- FePtPdNi (space group Pmmm): DFT-LDA total magnetic moment per atom 1.1 μB/atom
- rhombohedral Co2 Cr1 Sb2 Ti1 (space group No. 160): DFT-LDA total magnetic moment per atom 0.3 μB/atom
- trigonal Cr1 Hf1 N2 (space group No. 164): GGA-PBE total magnetic moment per atom 0.6 μB/atom
- orthorhombic Co1 Ni1 Pt1 (space group No. 44): LDA (VWN) total magnetic moment per atom 0.9 μB/atom
- PdFe2 (space group I4/mmm): GGA-PBE total magnetic moment per atom 1.9 μB/atom
- trigonal Cd1 Ni1 O2 (space group No. 156): DFT-LDA total magnetic moment per atom 0.5 μB/atom
- orthorhombic Nb1 O4 V1 (space group No. 65), 1/1 SL: SCAN total magnetic moment per atom 0.3 μB/atom
- tetragonal Co2 Cu2 N1 (space group No. 123): GGA-PBE total magnetic moment per atom 0.6 μB/atom
- trigonal Co3 N2 Ni3 (space group No. 150), 1/1 SL: SCAN total magnetic moment per atom 0.4 μB/atom
- orthorhombic Cr1 Fe1 Te2 (space group No. 51), 1/1 SL: r2SCAN meta-GGA (remark: not the ground state) total magnetic moment per atom 1.6 μB/atom
- monoclinic Co2 Fe1 Ni2 Ru1 (space group No. 6), 1/1 SL: r2SCAN meta-GGA total magnetic moment per atom 1.4 μB/atom
- hexagonal Cl1 F1 Ti1 (space group No. 194): GGA-PBEsol (remark: doubtful) total magnetic moment per atom 0.3 μB/atom
- orthorhombic Co1 Fe1 Ni1 Pt1 (space group No. 47): DFT-LDA total magnetic moment per atom 1.4 μB/atom; vs experiment: Co1 Fe1 Ni1 Pt1 (alloy, Fm-3m): saturation moment per atom 1.452 μB (50 K, isothermal magnetization)
- LaCeBr6 (space group P-6): WC total magnetic moment per atom 0.1 μB/atom
- monoclinic Co1 Ni2 Pt1 (space group No. 10): PW91 total magnetic moment per atom 0.8 μB/atom
- half-Heusler DyPtBi: GGA-PBE total magnetic moment per atom 1.6 μB/atom
- ScNbRuFe (space group P4mm): GGA-PBEsol total magnetic moment per atom 0.0 μB/atom
- tetragonal Fe2 Ni1 Pt1 (space group No. 123), 1/1 SL: PW91 total magnetic moment per atom 1.7 μB/atom
- hexagonal Fe1 Ge2 Mn1 Ni2 (space group No. 187), 2/2 SL: revPBE total magnetic moment per atom 0.9 μB/atom
- S2 V1, nanosheet, bilayer, parallel stacking, S over S: PBE+D3(BJ) total magnetic moment per atom 0.3 μB/atom
- trigonal Mn1 Ni1 S1 Te1 (space group No. 156): HSE03 (remark: doubtful) total magnetic moment per atom 0.8 μB/atom
- orthorhombic B4 Co1 Fe2 Ni1 (space group No. 25), 1/1 SL: WC total magnetic moment per atom 0.2 μB/atom
- Co1 I2, nanosheet: rev-vdW-DF2 total magnetic moment per atom 0.3 μB/atom
- hexagonal Co1 Mo1 Ru2 (space group No. 187): revPBE total magnetic moment per atom 0.4 μB/atom